Calculated properties

- Ti8V4PdAu3 (Cm, monoclinic): HSE calculated band gap 0.0 eV
- (100)-oriented La5InSe4 surface (I4/m, tetragonal), slab thickness = 9.7 Å: r²SCAN calculated band gap 0.0 eV
- (11-20)-oriented CsYCdBr6 surface (P312, trigonal), slab thickness = 14.3 Å: SOGGA calculated band gap 3.1 eV
- La4YGa5 (P4/mmm, tetragonal): HSE calculated band gap 0.0 eV
- (110)-oriented MgHgTe2 surface (I-42d, tetragonal), slab thickness = 6.8 Å: HSE calculated band gap 2.2 eV
- RuPt3 (P4/mmm, tetragonal): HSE calculated band gap 0.0 eV
- Li2SrSe2 (P-3m1), (11-20) surface, 12.9 Å film: HSE calculated band gap 3.6 eV
- Cs5AuAs2 (R-3m, rhombohedral): HSE calculated band gap 1.3 eV
- BaRh2Sn (P63/mmc): vdW-DF3-opt2 calculated band gap 0.0 eV
- Co3NiO8 (R-3m), sheet, 2 layers: r²SCAN calculated band gap 0.0 eV
- CaF2 (calcium fluoride) (Fm-3m, cubic): HSE calculated band gap 9.3 eV [expt.: band gap 11.6 eV (band edge from absorption shoulder above the 11.2 eV exciton peak, VUV optical spectroscopy)]
- CaSnSe2 (P4/mmm): HSE calculated band gap 0.0 eV
- ZrGeO4 (zirconium germanate) (P4/nbm, tetragonal): TASK calculated band gap 4.8 eV
- Fe4CoAl (P4/mmm): PBEsol+DMFT calculated band gap 0.0 eV
- (100)-oriented CdZn3O4 surface (I-42m, tetragonal), slab thickness = 9.4 Å: r²SCAN calculated band gap 0.5 eV [expt.: CdZn3O4 (alloy, P63mc): band gap 2.46 eV (film, near-band-edge luminescence)]
- ZrSe2 (zirconium diselenide) (R-3m, rhombohedral), nanosheet, number of layers: 2: r²SCAN+D3(BJ)-ATM calculated band gap 0.7 eV [expt.: ZrSe2 (P-3m1): band gap 1.1 eV (film, doped, 1 layer, 300 K, ARPES)]